DFT results

## GeO2 in Ima2, orthorhombic, +1% uniaxial strain along [100]
r²SCAN+SOC results
cell volume per atom: 19 Å³ per atom
measured: unstrained GeO2 (P42/mnm): volume 9.26 Å³/atom (diffraction)

## ZrS2 in R-3m, rhombohedral, at 2 GPa
HSE06+D3(BJ) results
cell volume per atom: 21 Å³ per atom

## cubic double perovskite Ba2ScTaO6
GGA-PBEsol results
cell volume per atom: 14 Å³ per atom

## ZrHf2S2Se4 in P3m1, trigonal
HSE06+D3(BJ) results
cell volume per atom: 23 Å³ per atom

## V4GaGe in P4/mmm, tetragonal, -2% biaxial strain in the (001) plane
GGA-PBEsol results
cell volume per atom: 13 Å³ per atom

## InAl3P2Sb2 in C2
MACE-MPA-0 (machine-learned potential) results
cell volume per atom: 26 Å³ per atom

## ScBiSbInO6 in R3, rhombohedral, at 2 GPa
r²SCAN results
cell volume per atom: 14 Å³ per atom

## Ga3AsSb2 in Imm2
r²SCAN results
cell volume per atom: 27 Å³ per atom